altaite (PbTe) by rev-vdW-DF2 → cell volume per atom 34.6 Å³ per atom [experiment: volume 33.90 Å³/atom (diffraction)]
Co2TiSi in Fm-3m by vdW-DF2 → cell volume per atom 12.6 Å³ per atom
β-NaFeO2-type LiGaSe2 by B3LYP → cell volume per atom 24.5 Å³ per atom [experiment: volume 22.98 Å³/atom (diffraction)]
Pb3Bi(PO4)3 in Cc, #9 by BLYP → cell volume per atom 16.3 Å³ per atom
ZrGeTe4 in Cmc21, #36 by DFT-r2SCAN → cell volume per atom 31.4 Å³ per atom [experiment: volume 29.04 Å³/atom (150 K, diffraction)]
lacunar spinel GaNb4S8 by PBE+D3 → cell volume per atom 18.8 Å³ per atom [experiment: volume 19.15 Å³/atom (50 K, diffraction)]
L21 Ni2HfAl by DFT-PBEsol → cell volume per atom 13.6 Å³ per atom
Tl6SI4 in P4/mnc, #128 by rVV10 → cell volume per atom 37.8 Å³ per atom [experiment: volume 36.69 Å³/atom (293 K, diffraction)]
forsterite (Mg2SiO4) in Pnma, #62 by r2SCANh → cell volume per atom 10.2 Å³ per atom [experiment: volume 10.37 Å³/atom (295 K, diffraction)]
half-Heusler LiZnP by r2SCAN+D3 → cell volume per atom 15.1 Å³ per atom [experiment: volume 16.08 Å³/atom (diffraction)]
C15 LaRh2 by revPBE → cell volume per atom 19.3 Å³ per atom [experiment: volume 18.63 Å³/atom (diffraction)]
tetragonal Heusler Rh2FeSn by rVV10 → cell volume per atom 15.6 Å³ per atom
orthorhombic LaFeO3 in Pnma by HSE06+D3 → cell volume per atom 11.8 Å³ per atom [experiment: volume 12.10 Å³/atom (50 K, diffraction)]
perovskite KZnF3 by DFT-HSE06 → cell volume per atom 13.6 Å³ per atom [experiment: volume 13.29 Å³/atom (diffraction)]
FeB-type YNi by DFT-PBE → cell volume per atom 20.4 Å³ per atom [experiment: volume 20.34 Å³/atom (diffraction)]
orthorhombic Al2W3O12 by B3LYP → cell volume per atom 15.9 Å³ per atom
Th3P4-type La3Se4 by rVV10 → cell volume per atom 27.7 Å³ per atom [experiment: volume 26.56 Å³/atom (diffraction)]
LaTe3 in Cmcm by HSEsol → cell volume per atom 31.5 Å³ per atom
1T-GeI2 by DFT-PBE → cell volume per atom 41.5 Å³ per atom [experiment: GeI2 (P-6m2): volume 32.94 Å³/atom (diffraction)]
Zn2MoO4(SeO3) in P21, #4 by BEEF-vdW → cell volume per atom 15.5 Å³ per atom [experiment: volume 13.87 Å³/atom (293 K, diffraction)]
stannite Cu2CdSnSe4 in I-42m by DFT-r2SCAN → cell volume per atom 24.6 Å³ per atom [experiment: volume 24.26 Å³/atom (diffraction)]
CaSiN2 in Pbca by DFT-HSE06 → cell volume per atom 12.1 Å³ per atom [experiment: volume 12.11 Å³/atom (150 K, diffraction)]
CsCl-type CsI in Pm-3m by DFT-PBEsol → cell volume per atom 45.8 Å³ per atom [experiment: volume 47.62 Å³/atom (diffraction)]
ErPt3 in Pm-3m by MACE-MPA-0 (a learned potential that was trained on PBE), at its own relaxed structure and not DFT's → cell volume per atom 17.6 Å³ per atom [experiment: volume 16.63 Å³/atom (diffraction)]